Simulation summary

At the LDA (VWN) level, rhombohedral CeCoO3 (R-3c) shows a highest spin magnetic moment among all atomic sites of 0.750 μB.
At the PBE+U level, tetragonal Pd2CoF6 (P4_2/mnm) shows a highest spin magnetic moment among all atomic sites of 2.710 μB.
At the HSE06 level, CsMnCl3 (R-3m) (remark: not the ground state) shows a highest spin magnetic moment among all atomic sites of 4.567 μB.
In experiments on AgCrSe2 (R3m), the ordered moment is 2.53 μB (for Cr, at 1.5 K, by neutron diffraction, on a powder). At the PBE+U level, rhombohedral silver chromium diselenide (R3m) shows a highest spin magnetic moment among all atomic sites of 3.396 μB.
According to r²SCAN, rhombohedral MgMnC2O6 (R-3) has a highest spin magnetic moment among all atomic sites of 4.600 μB.
At the SCAN level, rhombohedral Sr3Mn2O8 (R-3m) shows a highest spin magnetic moment among all atomic sites of 1.610 μB.
At the PBE+U level, V4PbO8 (C2/m) shows a highest spin magnetic moment among all atomic sites of 1.860 μB.
At the PBEsol+U level, rhombohedral vanadium(II) oxide (R-3m) (+1% [0001] uniaxial strain, lateral dimensions fixed) shows a highest spin magnetic moment among all atomic sites of 2.540 μB.
According to r²SCAN, SrCoAsO5 (C2) has a highest spin magnetic moment among all atomic sites of 2.850 μB.
According to PBE, antifluorite dipotassium hexabromorhenate (ε_biax = -2% in the (111) plane) (remark: not the ground state) has a highest spin magnetic moment among all atomic sites of 1.928 μB, a strain energy Es of 2.039 meV atom⁻¹ and an average of the two in-plane principal stresses (tension taken as positive) of -0.518 GPa.
At the PBE level, Cr2Nb4Si5 (Ibam) shows a highest spin magnetic moment among all atomic sites of 0.310 μB.
According to PBE, orthorhombic Ca5Mg4Co2 (Pbam) has a highest spin magnetic moment among all atomic sites of 1.000 μB.
According to r²SCAN, VHfZrNbO8 (I-4) (at 3 GPa) has a highest spin magnetic moment among all atomic sites of 1.488 μB.
According to PBE+U, V6AgO15 (Cm) has a highest spin magnetic moment among all atomic sites of 0.590 μB.
At the SCAN level, Cr2OSCl2 (Pmm2) shows a highest spin magnetic moment among all atomic sites of 3.002 μB.
At the HSE06 level, cubic CoTiF6 (Fm-3m) (lattice parameters set to CoZrF6 values) shows a highest spin magnetic moment among all atomic sites of 2.820 μB.